First-principles data

SrAgP in P6_3/mmc, hexagonal / r2SCAN / calculated direct band gap 0.59 eV
Ag2HgGeTeSe3 in Cm / r2SCAN+rVV10 / theoretical density 6.53 g/cm³ / energy above the convex hull of competing phases 30 meV atom⁻¹ / cohesive energy E_c 2.90 eV/atom
NiGe2 in Cmce, orthorhombic, (110) surface, NSP calculation / RPBE / work function 4.46 eV
AlZr6N4 in P6_3/mmc, hexagonal / r2SCAN / incompressibility 185 GPa
CuCd2GaTe4 in I-42m, tetragonal / r2SCAN / net spin moment 0.00 Bohr magnetons per atom
wurtzite GaN in P6_3mc, hexagonal, Sr substitutional on Ga / the study of a defect (r2SCAN, against HSE06's band edges, with one trapped carrier's self-interaction removed) / E_f(defect) at E_F = (E_V + E_C)/2 for the most favorable chemical potentials 3.82 eV
TaW3 in Immm, orthorhombic, (010) surface / r2SCAN / surface energy 3.37 J m⁻²
Tl2ThTe3 in P2_1/m, monoclinic / the study of doping limits (r2SCAN+rVV10, against HSE06's band edges) / CBM energy minus n-type Fermi-level pinning energy 0.15 eV / p-type dopability limit above the valence band edge -0.33 eV
ScAsTe in Pnma / r2SCAN / theoretical density 6.09 g/cm³ / energy above the convex hull of competing phases 53 meV atom⁻¹ / cohesive energy E_c 4.16 eV/atom
Ba3WO6 in Fm-3m / r2SCAN+rVV10 / calculated bandgap energy 3.14 eV
B4C in Cm / the study of doping limits (r2SCAN, against HSE06's band edges) / CBM energy minus n-type Fermi-level pinning energy 2.326 eV / p-type dopability limit above the valence band edge -0.58 eV
CsI in Fm-3m / G0W0 from r2SCAN (with r2SCAN's spin-orbit coupling added) / calculated minimum direct band gap (G0W0+SOC) 6.20 eV / calculated energy of the minimum direct gap above E_g in G₀W₀ with SO coupling 0.00 eV
Zr3Ga2 in P4/mbm, (211) surface / r2SCAN / E_ads(H) from r2SCAN -1.25 eV
perovskite SrTaO2N in I4/mcm / HSE06 / calculated direct band gap 2.05 eV / calculated band-gap energy (incl. SOC) 1.93 eV [observed: band gap = 2.1 eV (tetragonal perovskite, powder, diffuse reflectance), optical gap = 2.1 eV (perovskite, powder, from absorption onset wavelength, diffuse reflectance)]
KFeC6O6N3·4H2O in P2/c, monoclinic / r2SCAN+rVV10 / site magnetic moment (max.) 3.68 Bohr magnetons / magnetization 0.00 T / energy of the lowest non-ferromagnetic order relative to the ferromagnetic state -5 meV per magnetic atom
Er5Au2Bi in I4/mcm / r2SCAN+rVV10 / modulus of rigidity (G) 29 GPa / E 77 GPa
zinc-blende GeSi in F-43m, Bi on Ge's site / a hydrogen-like model (on r2SCAN's band mass) (remark: a hydrogen-like estimate) / depth of the defect donor level from the conduction band edge (HSE06 hybrid functional) 0.02 eV / min(E_T − E_V, E_C − E_T) for the deepest defect level in HSE06 0.02 eV
RuW7Si16O48 in C2, monoclinic / HSE06 / theoretical density 5.32 g/cm³ / energy above the convex hull of competing phases 176 meV atom⁻¹
Ag4HgGe2S7 in Cc / r2SCAN / formation energy from the elements -0.30 eV/atom
La2Pd4Al3 in C2/m, monoclinic, (20-1) surface / r2SCAN / surface energy 0.65 J m⁻²
BaSrLa4Be2O10 in P2_1, monoclinic / r2SCAN / net spin moment 0.00 Bohr magnetons per atom
Cu5Au6 in Immm, orthorhombic / LDA / average vacancy-set energy 0.61 eV
Ag24Sb7SiS32 in Cm, monoclinic / r2SCANh / calculated bandgap energy 0.00 eV
příbramite (CuSbSe2) / r2SCAN / r2SCAN-calculated ε_inf 15.41